According to PBE, hexagonal HoMn$_6$Sn$_6$ intermetallic (P6/mmm) has a ΔH$_f$ of -0.12 eV atom⁻¹. According to LDA, trigonal zinc mercury sulfide (Zn$_5$HgS$_6$) (P3m1) has an average volume per atom of 19.4 Å^3/atom. At the PBEsol level, MgCdZn2Te4 (Pm) shows an average volume per atom of 30.8 Å^3/atom. According to revPBE, beta-FeB (Pnma) (AFM, alternating (010) planes) has an average DOS within approximately ±0.2 eV of the Fermi level of 0.772 states/eV per atom, a maximum atom-resolved spin moment of 1.338 Bohr magnetons and a ΔE relative to the FM-initialized calculation of 65.31 meV per Fe atom. Experiment gives FeB (Pnma) an ordered moment of 1.1 μB (for Fe, 4 K, magnetisation). At the PBE level, GaAl2P3 (P3m1) (on the lattice of GaAl2As3) (remark: without LO-TO splitting) shows a highest Γ-point phonon frequency of 377 cm-1. According to PBEsol, cubic perovskite CsCaF3 (Pm-3m) (remark: doubtful) has a hole effective mass (harmonic mean over directions) of 3.346 mₑ. At the WC level, orthorhombic chromium iron boride (CrFeB$_2$) (Pmc2$_1$) shows a theoretical band gap of 0.00 eV. According to PBEsol, rhombohedral cadmium tin oxide (CdSnO$_3$) (R32) has a lowest zone-center optical phonon frequency (negative if imaginary) of 80.09 cm-1. At the SevenNet-0 (machine-learned potential) level, tetragonal Hf$_2$Si$_2$PI (P4mm) (-1% uniaxial deformation along [001]) (remark: doubtful: it relaxed to a cell whose proportions differ from the given one's by over 8%) shows a strain energy of 0.168 meV per atom and a uniaxial stress σ (positive in tension) of -0.264 GPa. According to PBE, RuNi3Si4 (Pm) (remark: doubtful: it includes the strain energy of another functional's geometry) has a ΔH$_f$ of -0.53 eV atom⁻¹. At the PBEsol level, B2 NiAl (Pm-3m) (biaxial ε$_∥$ = -1.5%, (001) plane) (remark: without LO-TO splitting) shows a highest Γ-point phonon frequency of 310 cm-1. According to LDA, TiPdGe2 (Pmn21) has an average DOS within approximately ±0.2 eV of the Fermi level of 0.355 states/eV per atom. According to PBEsol, monoclinic titanium tungsten nickel silicide (Ti$_2$WNiSi$_4$) (Pm) (biaxial ε$_∥$ = +2.4%, (001) plane) has an average volume per atom of 13.9 Å^3/atom. According to PBE, trigonal lanthanum yttrium oxide (La$_3$YO$_6$) (P3m1) (-3% uniaxial deformation along [1-100]) has a theoretical minimum direct band gap of 3.972 eV. According to rev-vdW-DF2, beta-Hg2MoO4 (P21/c) has a hole effective mass (harmonic mean over directions) of 0.830 mₑ. At the r2SCAN level, rhombohedral InScB$_2$S$_6$ (R-3) shows a ΔH$_f$ of -0.93 eV atom⁻¹. According to WC, monoclinic magnesium cadmium copper oxide (MgCdCu$_2$O$_4$) (Pm) (Pm-type order, 62% pairs of dissimilar atoms) has a theoretical band gap of 0.00 eV. According to PBE+D3(BJ), monoclinic TiReS$_2$Se$_2$ (Pm) (biaxial ε$_∥$ = -2%, (001) plane) has an average DOS within approximately ±0.4 eV of the Fermi level of 0.434 states/eV per atom, a strain energy of 8.860 meV per atom and a mean in-plane stress σ$_∥$ (positive = tensile) of -3.692 GPa. According to PBE, δ-Al3Ni2 (P-3m1) (+1.6% uniaxial strain along [0001]) has an average DOS within approximately ±0.2 eV of the Fermi level of 0.271 states/eV per atom, a strain energy of 2.898 meV per atom and a uniaxial stress σ (positive in tension) of 4.076 GPa. According to optB88-vdW, orthorhombic hafnium titanium oxide (HfTi$_3$O$_8$) (Cmmm) (remark: doubtful) has an electron effective mass of 1.07 mₑ. According to PET-MAD-S 1.6 (machine-learned potential), rhombohedral Sb (biaxial ε$_∥$ = +0.5%, (0001) plane) has an average volume per atom of 31.8 Å^3/atom. When unstrained Sb (R-3m) is measured, the volume is 30.21 Å³/atom (299 K, diffraction). According to PET-OMAD-S (machine-learned potential), Sc3Si2Cl (P-3m1) has a B$_0$ of 61 GPa. According to PBEsol, trigonal PbSiC$_2$ (P3m1) (P3m1-type order, 12% pairs of dissimilar atoms) has a theoretical band gap of 0.00 eV. According to PBE+D3(BJ), monoclinic Ga$_4$GeSe$_8$ (C2/m) has an average volume per atom of 25.2 Å^3/atom. At the LAK level, Co6ZrSiGe5 (P6mm) (+1.5% biaxial strain in the (0001) plane) (remark: doubtful: the average over energy may be far from the value at the Fermi level itself, and can even change the other way) shows an average DOS within approximately ±0.4 eV of the Fermi level of 0.511 states/eV per atom. At the PBEsol level, tetragonal hafnium vanadium oxide (HfVO$_4$) (P-42$_1$m) (biaxial ε$_∥$ = -2%, (001) plane) shows a (001) out-of-plane strain of 1.470 %. At the PET-OMAD-S (machine-learned potential) level, hexagonal-diamond Ge (P6$_3$/mmc) (+1.5% [1-100]/[0001] shear strain) (remark: without LO-TO splitting) shows a highest Γ-point phonon frequency of 285 cm-1. Experimentally, unstrained Ge (4-layer polytype, P63/mmc) has a highest zone-centre phonon of 299 cm⁻¹ (powder, Raman). According to PBE+D3(BJ), rhombohedral indium gallium selenide (InGaSe$_2$) (R3m) (cell parameters taken from InGaS$_2$) (remark: without LO-TO splitting) has a highest Γ-point phonon frequency of 287 cm-1. At the HSE06@PBE level, a freestanding sheet of Mg$_2$GeBr$_6$ (cell parameters taken from Mg$_2$SnBr$_6$) shows an EA of 3.13 eV. According to SevenNet-0 (machine-learned potential), Pt3PdSi4 (Pm) (-1% uniaxial strain along [100]) has a strain energy of 0.414 meV per atom and a uniaxial stress σ (positive in tension) of -0.890 GPa. According to mBJ, sarcopside-type Ni$_3$P$_2$O$_8$ (remark: doubtful) has a hole effective mass (harmonic mean over directions) of 2.063 mₑ. According to PBEsol, cubic CsPbI$_3$ has an average volume per atom of 49.1 Å^3/atom. Experimentally, CsPbI3 (Pnma) has a volume of 47.46 Å³/atom (295 K, diffraction).